orthorhombic MoMn2B4 (#71), neutral boron-site vacancy (9-fold site), 35-atom cell by HISS → density of states within about 0.4 eV of the Fermi level 0.228 states/eV per atom, spin polarisation near the Fermi level 3.67 %, net spin moment of the cell 29.56 μB, largest spin moment on one atom 3.455 μB
rhombohedral ordered Cd0.8Zn0.2Se0.2Te0.8 (#160), (11-20) slab, 6.7 Å film by hybrid DFT (HSE06) → electron affinity 3.55 eV
hexagonal Zr2TiNbN4 (#187), (11-20) slab, 7.6 Å film by DFT (PBEsol) → surface energy 2.75 J/m2
MgSc2InN (P4/mmm), neutral Sc vacancy, 30-atom cell by r²SCAN+D3(BJ) → density of states within about 0.4 eV of the Fermi level 0.316 states/eV per atom
rhombohedral CrAuF6 (#148), substitutional nickel on the chromium site, 1 in 4 by r²SCAN+rVV10 → net spin moment of the cell 8 μB, largest spin moment on one atom 1.910 μB
orthorhombic KAgCO3 (#54) by WC → calculated widest gap near the Fermi level 2.269 eV, calculated gap between filled and empty levels 2.269 eV
orthorhombic MoPd3Rh5 (#44) by MACE-MPA-0 (machine-learned potential) → transverse speed of sound in a polycrystal 2.954 km/s, elastic Debye temperature 401.2 K
ZrS (I41md), Bi substituting for Zr, 1 in 18 by DFT (r2SCAN) → lattice constant a 3.474 Å, lattice constant c 12.10 Å, mean distance from the doped site to its 6 nearest neighbours 2.833 Å, change in volume per atom 2.038 %
tetragonal Cr3B2 (#127) by DFT (r2SCAN) → lattice constant a 5.537 Å, lattice constant c 2.868 Å
tetragonal Y2PdAg (#123), (110) slab, 14.9 Å film by hybrid DFT (HSE06) → calculated band gap 0.00 eV
SrPd2InSi (P4/nmm), (100) surface, 6.5 Å film by HISS → work function 3.72 eV
hexagonal MgCuP (#186), (11-20) slab, 11.8 Å film by DFT (PBEsol) (remark: doubtful: the cells may differ in a second way, such as a distortion that only some of them made, so their differences needn't come from the stated change) → surface energy 0.95 J/m2
cubic BaCaZnIn (#216), (110) slab, 8.3 Å film by hybrid DFT (HSE06) → work function 2.98 eV
orthorhombic ordered InSe0.75S0.25 (#44), neutral indium on the selenium site (site 1 of 3), 32-atom cell, from the pure elements by rVV10 → formation energy 2.10 eV
BaScZn2 (P4/mmm), (110) surface, 7.5 Å film by DFT (r2SCAN) → work function 2.82 eV
tetragonal Hf3Si2 (#127) by TM → density of states within about 0.4 eV of the Fermi level 0.663 states/eV per atom
LiSrAs (Pnma), (010) surface, 6.7 Å film by GW (G₀W₀@r²SCAN) → calculated band gap 2.21 eV
orthorhombic Pt2CuAl (#47) by WC → calculated band gap 0.00 eV
PtIn2 (Fm-3m) by DFT (r2SCAN) → lattice constant a 6.409 Å, density 10.72 g/cm³, mean distance to the nearest neighbour 2.775 Å, mean distance from In to its 4 nearest neighbours 2.775 Å [experiment: a = 6.37 Å (polycrystal, Guinier powder XRD), density = 10.94 g/cm³ (damiaoite, given as specific gravity)]
MgMo4Ir5 (P4/mmm), neutral Mo vacancy (site 2 of 2), 40-atom cell by DFT (r2SCAN) → density of states within about 0.4 eV of the Fermi level 0.669 states/eV per atom
tetragonal CaMoO4 (#141), (110) slab, 5.2 Å film by hybrid DFT (HSE06) → ionization potential 8.69 eV
tetragonal Ir4Ni (#87) by DFT (r2SCAN) → volume 13.6 Å³/atom
orthorhombic Ni6In2Sn3Sb (#25) by DFT (r2SCAN) → lattice constant a 4.323 Å, lattice constant b 5.235 Å, lattice constant c 9.043 Å, density 8.599 g/cm³, mean distance to the nearest neighbour 2.606 Å, mean distance from In to its 6 nearest neighbours 2.643 Å
monoclinic Si2C (#10) by DFT (r2SCAN) → volume 12.8 Å³/atom